DFT results

formula & space group & system & theory & result & experiment \\
\hline
Ta3HfMn2Sb2 & Pm & - & DFT (PBE) & net magnetic moment 0.35 μB per atom & - \\
cobalt monogermanide(110) surface & Pm-3m & thickness t = 8.2 Å & AM05 & net magnetic moment 0.11 μB per atom & - \\
AuCd-type MoIr(100) surface & - & thickness t = 11.1 Å & r2SCAN meta-GGA & work function 4.81 eV & - \\
KSbSe2 & P2/c & (001) surface, 18.8 Å film & DFT (PBEsol) & electron affinity 3.99 eV & - \\
ordered GaTe$_{0.25}$S$_{0.25}$Se$_{0.5}$ & P3m1 & - & PBE+D3(BJ) & hole mass (harmonic mean over directions) 0.463 m_e; shear modulus (Hill average) 19.52 GPa; Young's modulus (Hill average) 48.28 GPa; highest zone-centre vibration of the computed cell 308.5 cm⁻¹; energy of mixing from Ga2TeSe and Ga2SSe in the P-6m2 structure 18.49 meV/atom; Poisson's ratio (Hill average) 0.236 & - \\
Rh2CoNiAl4 & P4/mmm & - & DFT-LDA & density of states within about 0.4 eV of the Fermi level 0.478 states/eV per atom; largest spin moment on one atom 0.001 μB & - \\
Li2SeO4 & Cmcm & - & SevenNet-0 (machine-learned potential) & volume 11.4 Å³ per atom & Li2SeO4 (R-3): volume 12.41 Å³/atom (diffraction) \\
Sm$_{2}$O$_{2}$Te(101) surface & I4/mmm & thickness t = 3.8 Å & r2SCAN meta-GGA & largest spin moment on one atom 4.948 μB & - \\